Calculated properties

| Formula | Symmetry | System | measured | Functional | Remark | Result |
|---|---|---|---|---|---|---|
| monoclinic LiCr₂Te₂O₁₀ | C2/m | - | - | PBE+U | - | net magnetic moment μ 0.33 Bohr magnetons per atom |
| rhombohedral ordered AlP₀.₅As₀.₅ | R3m | - | - | MACE-MPA-0 (machine-learned potential) | - | elastic stiffness c44 34.75 GPa; ν_VRH 0.312; empirical-model Hv 5.892 GPa; longitudinal wave speed cL in a polycrystal 6.874 km/s; S-wave velocity of the polycrystalline material 3.591 km/s; elastic Debye temperature θD 427.3 K |
| Ni3Au | Imm2 | +1% biaxial strain in the (010) plane | - | PBEsol | - | a 2.694 angstrom; b-axis length 8.343 angstrom; lattice parameter c 4.387 angstrom; ρ 12.57 g/cm3; avg. NN distance rNN 2.490 angstrom; minimum first-shell distance around Au 2.560 angstrom |
| B1 LaP | - | -1.2% biaxial strain in the (001) plane | - | PBE0 | doubtful: the step to a band edge, which was taken from another method's bands, may not hold here | computed E_gap 0.73 eV |
| trigonal Mg₂CdPAs | P3m1 | +2.4% biaxial strain in the (0001) plane | - | SevenNet-l3i5 (machine-learned potential) | without LO-TO splitting | ω_max(Γ) 258 cm^-1 |
| Th | Fm-3m | started as I4/mmm | Poisson's ratio = 0.27 (polycrystal, 295 K), longitudinal speed of sound = 2850 m/s (fcc), transverse speed of sound = 1.56 km/s (polycrystal, 293 K), Debye temperature = 160 K (calorimetric, low-temperature limit) | SevenNet-l3i5 (machine-learned potential) | - | ν_VRH 0.339; longitudinal wave speed cL in a polycrystal 2.660 km/s; S-wave velocity of the polycrystalline material 1.313 km/s; elastic Debye temperature θD 138.0 K |
| LiCu4PAs2 | P4/mmm | at 8 GPa | - | optB86b-vdW | - | computed E_gap 0.00 eV |
| cubic SrTiO3 | Pm-3m | - | electron mass = 1.8 mₑ (roughly, a density-of-states mass, at light doping, below 9 K, from the electronic specific heat, on Nb-doped single crystals) | AM05 | - | average electron effective mass 0.54 m₀ |
| monoclinic Li₂Ti₂VO₇ | P2₁/m | - | - | PBE+U | - | net magnetic moment μ 0.08 Bohr magnetons per atom |
| tetragonal CaZr₂Pb₂ | P4/nmm | - | - | MACE-MPA-0 (machine-learned potential) | - | average volume per atom 28.8 Å³ per atom |
| monoclinic AgAsO₃ | C2/c | +1.8% shear strain between [100] and [010] | - | PBE0@PBE | - | computed E_gap 3.00 eV |
| orthorhombic TiMo | Cmmm | -2.4% uniaxial strain along [010], other dimensions held | - | SevenNet-l3i5 (machine-learned potential) | - | E(ε) − E(0) 7.345 meV per atom; uniaxial normal stress (compression negative) -6.231 GPa |
| rhombohedral ZnFe₂HfO₆ | R3 | +2.25% shear strain between [0001] and [11-20] | - | PET-OMat-S (machine-learned potential) | - | E(ε) − E(0) 1.015 meV per atom; shear stress 1.276 GPa |
| rhombohedral ordered HgSe₀.₅Te₀.₅ | R3m | - | - | PBE | doubtful | enthalpy of formation -0.17 eV atom⁻¹ |
| GeSb₂Se₂Te₂ | - | freestanding sheet | - | GLLB-SC | - | computed minimum direct energy gap 0.974 eV |
| InGa3B2N6 | P3m1 | - | - | optB88-vdW | - | enthalpy of formation -0.47 eV atom⁻¹ |